Computed values

## Os4FeMn3 (Im-3m), (110) surface plane, slab: large
r2SCAN meta-GGA results
r²SCAN ΔE_ads(N): -1.56 eV
r²SCAN ΔE_ads(O): -1.00 eV
E_ads(N) − E_ads(O) (r2SCAN): -0.56 eV

## Ta2Sn2O7 (C2/c)
r2SCAN+rVV10 results
theoretical density: 7.86 g/cm3
E_compound − E_competing phases: 11 meV/atom
cohesion energy: 6.50 eV/atom
expt.: Ta2Sn2O7 (sukulaite, Fd-3m): density = 8.33 g/cm³ (synthetic)

## ZnIrSr2 (R3m)
r2SCAN+rVV10 results
net spin moment: 0.00 μB/atom

## chalcopyrite GaLiTe2 (I-42d)
G0W0 with the Wannier-Mott model (from r2SCAN) results
remark: estimated for the indirect exciton, with the direct one at 2.99 eV, and with the binding by the Wannier-Mott model
computed Eg^opt (G0W0+BSE): 2.90 eV
expt.: band gap = 2.41 eV

## α-PbO2-type GeO2 (Pbcn)
r2SCAN meta-GGA results
ΔHf: -1.78 eV/atom
expt.: GeO2 (phase not stated): formation enthalpy = -580 kJ/mol (298 K)

## TlIn3P4 (P-43m)
r2SCAN meta-GGA results
bulk modulus K: 65 GPa

## Bi2LaO4Cl (P4/mmm)
HSE06 hybrid DFT results
computed E_gap: 2.20 eV
expt.: Bi2LaO4Cl (P21/c): band gap = 2.79 eV (powder, optical absorption edge)

## AsSBr (P21/c), (10-3) surface plane
r2SCAN+rVV10 results
γ_surf: 0.18 J/m2

## Ga13In2Ni12Ti (F-43m), (110) surface plane
r2SCAN meta-GGA results
r2SCAN E_ads(CH4, molecular): -0.28 eV

## BeFe (P4/mmm), (201) surface plane
r2SCAN meta-GGA results
γ_surf: 2.72 J/m2

## Fe4Sr2GeAs3 (Pmn21)
r2SCAN meta-GGA results
theoretical density: 5.81 g/cm3
cohesion energy: 4.00 eV/atom
electronic density of states at the Fermi level N(EF): 0.232 per eV per atom

## Na3TeF (Pm-3m)
r2SCAN+rVV10 results
ΔHf: -1.87 eV/atom

## SnCaO3 (R-3)
HSE06 hybrid DFT results
computed minimum direct band gap: 5.13 eV
computed band gap with SOC: 4.85 eV
theoretical density: 5.14 g/cm3
E_compound − E_competing phases: -10 meV/atom
expt.: band gap = 4.4 eV (powder, optical absorption); SnCaO3 (perovskite type, Pnma): density = 5.572 g/cm³ (X-ray cell volume)

## ordered Sn0.5Ge0.5Se (R3m), (11-20) surface plane
r2SCAN+rVV10 results
remark: perhaps lowered by a distortion
γ_surf: 0.39 J/m2

## PtGe2Se6 (C2/m), neutral Se-site vacancy (VSe), Se-rich
r2SCAN+D4 results
formation enthalpy: 1.33 eV

## Al5Re3Sm4 (Amm2), (011) surface plane
r2SCAN meta-GGA results
γ_surf: 1.35 J/m2

## LuGeSe3 (R-3)
HSE06+D3 results
computed minimum direct band gap: 2.09 eV
computed band gap with SOC: 1.90 eV
theoretical density: 6.42 g/cm3
E_compound − E_competing phases: 13 meV/atom

## CsKYSc8Zr5N16 (P2/m)
r2SCAN meta-GGA results
theoretical density: 5.21 g/cm3
cohesion energy: 6.35 eV/atom
electronic density of states at the Fermi level N(EF): 0.057 per eV per atom

## Sr3NaSiS3 (Pban)
r2SCAN meta-GGA results
optical dielectric constant calculated with r2SCAN: 4.92

## Ga4Zn4BaCs2Sb8O32 (P1)
r2SCAN meta-GGA results
bulk modulus K: 121 GPa

## Sr5LaSn4O14 (Cm)
r2SCAN+rVV10 results
average volume per atom: 14.5 Å³ per atom

## NaCl-type ScS
r2SCAN+rVV10 results
theoretical density: 3.65 g/cm3
cohesion energy: 5.80 eV/atom
electronic density of states at the Fermi level N(EF): 0.503 per eV per atom
expt.: density = 3.59 g/cm³ (pycnometry)

## RuGa3 (P42/mnm)
r2SCAN meta-GGA results
average volume per atom: 17.6 Å³ per atom
expt.: volume = 17.56 Å³/atom (diffraction)

## Sc18CsAs12Te9 (P-62m)
r2SCAN meta-GGA results
elastic shear modulus: 19 GPa
E: 48 GPa